DFT results

SCAN run on Cd₃MgS₄ (Amm2) (remark: doubtful: it includes the strain energy of another functional's geometry) finished: heat of formation = -1.0 eV/atom
DFT-r2SCAN run on Y₂Ti₂O₅S₂ (YTOS) (I4/mmm) finished: V/N = 15 Å³/atom
DFT-r2SCAN run on BaFLiTe (P4/nmm), -0.8% (110) biaxial strain finished: strain energy per atom = 0.804 meV atom⁻¹, average in-plane stress (tensile positive) = -0.514 GPa
DFT (LDA) run on chalcopyrite copper aluminum disulfide, -2% uniaxial strain parallel to [001] finished: V/N = 18 Å³/atom [expt.: unstrained CuAlS2 (I-42d): volume 18.38 Å³/atom (diffraction)]
RPBE run on HfO₈Ti₃ (Pm) finished: calculated band-gap energy = 3.0 eV
PET-OMat-S (machine-learned potential) run on SrRuO3 (Imma), at 5 GPa finished: V/N = 12 Å³/atom [expt.: SrRuO3 (Pnma) at ambient pressure: volume 12.08 Å³/atom (diffraction)]
PBE+D3(BJ) run on TiZrS3Se (P3m1) finished: V/N = 21 Å³/atom
MACE-MPA-0 (machine-learned potential) run on B₄N₅Sc (R3m) (remark: without LO-TO splitting) finished: top zone-centre optical mode = 1150 cm^-1